## Cu₃S₂Se in P6̄m2, No. 187
PBE results
V/N: 18.7 Å³ per atom

## copper aluminum titanium oxide CuAlTi₂O₆ in P4/mmm, No. 123
SevenNet-0 (machine-learned potential) results
V/N: 11.1 Å³ per atom

## intermetallic NiCuSn₂ in P6̄m2, No. 187
PBEsol results
V/N: 17.5 Å³ per atom

## intermetallic MgBi in P6̄m2, No. 187, +1% biaxial strain in the (0001) plane
PBEsol results
V/N: 27.0 Å³ per atom

## rock-salt BaSe in Fm-3m, +3.6% uniaxial strain along [111]
PET-OMat-S (machine-learned potential) results
V/N: 37.9 Å³ per atom
measured: unstrained BaSe (Fm-3m): volume 35.94 Å³/atom (diffraction)

## intermetallic PtPdCo₄ in R3̄m, No. 166
EAM (force field) results
V/N: 13.1 Å³ per atom

## AgNiAsCl in R3m, No. 160, at 5 GPa
PET-OMAD-S (machine-learned potential) results
V/N: 16.2 Å³ per atom

## InGaNAs in P3m1
PBEsol results
V/N: 18.8 Å³ per atom

## indium gallium aluminum antimonide InGaAl₂Sb₄ in P3m1, No. 156
PBEsol results
V/N: 30.4 Å³ per atom

## B2 YZn in Pm3̄m, No. 221
PBEsol results
V/N: 21.8 Å³ per atom
measured: volume 22.90 Å³/atom (diffraction)

## L12 YAl3 in Pm-3m
PBEsol results
V/N: 18.8 Å³ per atom

## BiSbTe₃ in R3m, No. 160
PET-OMAD-S+D3(BJ) (machine-learned potential) results
V/N: 30.6 Å³ per atom

## intermetallic Ru₂Co₃Zn₅ in P6̄m2, No. 187
PBE results
V/N: 13.2 Å³ per atom

## Ag₂CO₃ in P2₁/m, No. 11, -2.4% uniaxial strain along [010]
PBEsol results
V/N: 12.3 Å³ per atom
measured: unstrained Ag2CO3 (P21/m): volume 12.57 Å³/atom (diffraction)

## hafnium tin sulfide HfSnS₄ in Cmmm, No. 65
CHGNet 0.3.0 (machine-learned potential) results
V/N: 23.3 Å³ per atom

## RhIrO4 in Cmmm, +0.8% uniaxial strain along [001]
MACE-MPA-0 (machine-learned potential) results
V/N: 11.1 Å³ per atom

## magnesium zinc oxide MgZn₃O₄ in Pmm2, No. 25, +0.8% uniaxial strain along [100]
PET-OMat-S+D3(BJ) (machine-learned potential) results
V/N: 12.1 Å³ per atom

## indium gallium aluminum nitride In₂GaAlN₄ in Fmm2, No. 42
GFN1-xTB (tight binding) results
V/N: 14.7 Å³ per atom

## NbTaN2 in P-6m2
MACE-MPA-0 (machine-learned potential) results
V/N: 10.9 Å³ per atom

## SnPtS4 in P-3m1
rVV10 results
V/N: 21.3 Å³ per atom

## SiGe in P3m1, No. 156, at 4 GPa
LDA results
V/N: 19.7 Å³ per atom

## tantalum niobium vanadium nitride Ta₂Nb₃VN₆ in P3m1, No. 156, +3% uniaxial strain along [1-100]
rSCAN results
V/N: 10.6 Å³ per atom

## ruthenium iridium nickel silicide Ru₂IrNiSi₈ in R3m, No. 160, at 15 GPa
PBE results
V/N: 13.7 Å³ per atom

## TaSbO₅ in Pmma, No. 51
vdW-DF-cx results
V/N: 14.2 Å³ per atom

## zinc blende InP, -0.5% uniaxial strain along [110]
Vashishta (force field) results
V/N: 25.2 Å³ per atom
measured: unstrained InP (F-43m): volume 25.03 Å³/atom (diffraction)

## Pt3Cd3Ga2 in Pmm2
PBEsol results
V/N: 16.9 Å³ per atom

## indium gallium aluminum oxide In₂GaAlO₆ in P6̄m2, No. 187
PBEsol results
V/N: 11.3 Å³ per atom

## cadmium cobalt sulfide CdCoS₂ in R3m, No. 160
optB88-vdW results
V/N: 20.9 Å³ per atom

## tin germanide Sn₃Ge₅ in Pm, No. 6, at 2 GPa
PET-OMat-S (machine-learned potential) results
V/N: 27.4 Å³ per atom

## AsSb3Se2Te4 in Pm
PBE+D3(BJ) results
V/N: 28.5 Å³ per atom

## BaCaOSe in P4/mmm, at 1.5 GPa
CHGNet 0.3.0 (machine-learned potential) results
V/N: 24.8 Å³ per atom

## barium zinc tungsten oxide Ba₂ZnWO₆ in Fm3̄m, No. 225
PBEsol results
V/N: 13.4 Å³ per atom
measured: volume 13.37 Å³/atom (diffraction)